First-principles data

With r²SCAN+rVV10, we obtain for Er(OH)Se in R-3m a density of 7.00 g/cm³ and an energy above competing phases of 18 meV/atom.

Calculations on the (0001) face of Nb4V3Mn11 in P-3m1 with r²SCAN yield a work function of 3.38 eV.

With r²SCAN, we obtain for ThCoC in P4_2/mmc a volume of 16.6 Å³/atom.

With r²SCAN+rVV10, we obtain for NiAlAsSe in P3m1 a density of 5.29 g/cm³, an energy above competing phases of 111 meV/atom, a cohesive energy of 4.15 eV/atom and a states at Fermi level of 0.25 per eV per atom.

With r²SCAN+rVV10, we obtain for Mg4SnO5 in C2/m a volume of 11.2 Å³/atom.

Calculations on CdNiO2 in R-3m (start: HSE06) with spin-polarised G₀W₀@HSE06 (with r²SCAN+U's spin-orbit coupling added) yield a band gap by G0W0 from HSE06 with spin-orbit coupling of 2.23 eV, a splitting of the conduction edge between the spins by G0W0 from HSE06 with spin-orbit coupling of 0.00 eV and a margin from the conduction edge up to the lowest empty d level by G0W0 from HSE06 with spin-orbit coupling of 2.26 eV.

With r²SCAN+U, we obtain for GaCrVO4 in Imma a largest atomic moment of 2.40 μB, a magnetisation of 0.00 T and a lead of parallel spins over the best other order of -163 meV per magnetic atom.

With HSE, we obtain for LiLa2MoO6 in P2_1/c a volume of 12.6 Å³/atom. When LiLa2MoO6 (P21/c) is measured, the volume is 12.54 Å³/atom (295 K, diffraction).